First-principles data

crystal	symmetry	system	method	remark	theoretical energy gap [eV]	observed
alpha-MgH2	-	-	HSEsol	-	4.67	-
Rb(H2SeO3)(HSeO3)	P2_12_12_1	geometry optimized with r2SCAN	DD-r2SCANH with spin-orbit coupling	-	7.61	optical gap = 4.84 eV (single crystal, 293 K, optical absorption edge)
Ce15B8N25	R-3c	geometry optimized with r2SCAN	HISS	-	1.13	-
orthorhombic perovskite LaGaO3	-	-	LAK	-	4.38	band gap = 4.4 eV
Pb2V2O5(SeO3)2	P-1	geometry optimized with r2SCAN	B3LYP	-	3.99	Pb2V2O5(SeO3)2 (triclinic): band gap = 2.39 eV
K2EuSiSe5	P2_1/c	-	GGA-PBE	-	0.22	band gap = 2.0 eV (monoclinic)
Ba2YInTe5	Cmc2_1	structure from r2SCAN with the rVV10 vdW correction	LC-ωPBE	-	5.66	band gap = 1.36 eV (powder, diffuse reflectance)
Sr2Si5N8	Pmn2_1	geometry optimized with r2SCAN	G₀W₀@r2SCAN	-	5.09	optical gap = 4.4 eV (approximate, reflection spectrum)
defect chalcopyrite HgIn2Te4	I-4	on the r2SCAN+rVV10 structure	G₀W₀@r2SCAN	-	1.48	band gap = 0.86 eV
B1 NaBr	-	-	PBE0	-	6.04	band gap = 7.5 eV (NaCl structure)
NaSmP2S6	P2_1/c	geometry optimized with r2SCAN	an optimally tuned hybrid	4f levels left out	4.47	-
rutile ZnF2	P42/mnm	-	r2SCAN0	-	7.46	band gap = 7.0 eV
trirutile-type NiTa2O6	-	at the r2SCAN+U geometry	HSE06 hybrid DFT	-	4.42	-
BaMgF4	Cmc2_1	-	B3LYP	-	9.27	optical gap = 9.5 eV (absorption onset from transmission and excitation spectra)
CoP2	P21/c	-	r2SCAN0	-	1.18	band gap = 0.34 eV (powder, temperature dependence of resistivity)
perovskite GdMnO3	-	-	DFT-LDA	-	0.00	optical gap = 1.2 eV (roughly, taken as an indirect gap, at an unstated temperature, from a Tauc plot of absorption, on a sol-gel sample)
BaGa4Se7	Pc	structure from r2SCAN with the rVV10 vdW correction	PBEsol-1/2	-	2.63	band gap = 2.64 eV
K2WO4	C2/m	-	B3LYP	-	6.36	-
chalcopyrite CdSiAs2	-	geometry optimized with r2SCAN	r2SCAN's gap plus its shift to 300 K, by r2SCAN's harmonic phonons, and in part a learned potential's expansion of a structure that it relaxed and DFT didn't	-	0.93	band gap = 1.55 eV (chalcopyrite, 298 K, direct)
Na2ZnGe2Se6	I4/mcm	-	r2SCANh	-	2.37	Na2ZnGe2Se6 (tetragonal): band gap = 2.36 eV
Ba2B10O17	P-1	on the r2SCAN structure	CAM-B3LYP	-	10.81	-
Bi3FeMo2O12	C2/c	-	r2SCANh	-	3.34	-
SbAs	R3m	on the r2SCAN+rVV10 structure	HISS	-	0.00	band gap = 0 eV (metallic, no gap)
ThOSe	P4/nmm	geometry optimized with r2SCAN	r2SCAN0	-	2.59	band gap = 1.65 eV (single crystal, single-crystal optical absorption)